Simulation summary

* zinc blende gallium arsenide [F-43m, cubic], (110) face, 22.4-Å-thick slab: HSE06@PBE computed lowest direct bandgap 1.118 eV [expt.: bulk GaAs (F-43m): band gap = 1.42 eV (300 K, bulk)]
* hexagonal cadmium telluride, (11-20) face, 7.0-Å-thick slab: PBE+D3(BJ) computed lowest direct bandgap 1.821 eV [expt.: CdTe (P63mc): band gap = 1.47 eV (film, UV-Vis absorption)]
* ordered Ge0.5Si0.5O2 [Cmmm, orthorhombic], (010) face, 12.3-Å-thick slab: HSE06@PBE computed lowest direct bandgap 4.273 eV
* SnSi [Pmma], (001) surface, 12.2 Å film, hydrogen-capped: GGA-PBE (remark: doubtful: the gap is so narrow that the bands may be crossed or inverted) computed lowest direct bandgap 0.089 eV
* ZnMg2O3 [P-3m1, trigonal], (11-20) face, 7.5-Å-thick slab: HSE computed lowest direct bandgap 2.699 eV
* NaLuS2 [R-3m], (11-20) surface, 3.9 Å film: r²SCAN computed lowest direct bandgap 3.561 eV
* rock salt aluminum nitride, (110) face, 10.1-Å-thick slab: GGA-PBE computed lowest direct bandgap 1.038 eV [expt.: AlN (F-43m): smallest direct gap = 5.93 eV (film, spectroscopic ellipsometry)]
* KH2N [P42/ncm, tetragonal], (100) face, 9.9-Å-thick slab: r²SCAN computed lowest direct bandgap 2.548 eV
* Al4GeO8 [C2/m, monoclinic]: GGA-PBE computed lowest direct bandgap 3.907 eV
* Si3H, sheet, with Br for the outermost H: WC computed lowest direct bandgap 1.364 eV
* AlGaInAs3 [P3m1, trigonal], (11-20) face, 8.2-Å-thick slab: HSE06@PBE computed lowest direct bandgap 1.881 eV
* CdGeCl6 [R3], sheet, 2 layers: r2SCAN+rVV10 computed lowest direct bandgap 2.962 eV